With DFT-PBEsol, we obtain for Hf₂Pd₃Pt₃ (Fmmm, no. 69) an atomic volume of 15.6 Å³/atom.
Calculations on Ta₃RuN₄ (P6̄m2, no. 187) with PET-MAD-S 1.6 (machine-learned potential) yield an atomic volume of 10.6 Å³/atom.
Calculations on Mo₃Pt (P2/m, no. 10) with DFT-r2SCAN yield an atomic volume of 15.5 Å³/atom. Experimentally, Mo3Pt (Pm-3n) has a volume of 15.50 Å³/atom (diffraction).
Calculations on CaScCu₂Al₂ (P3̄m1, no. 164) with DFT (LDA) yield an atomic volume of 18.1 Å³/atom.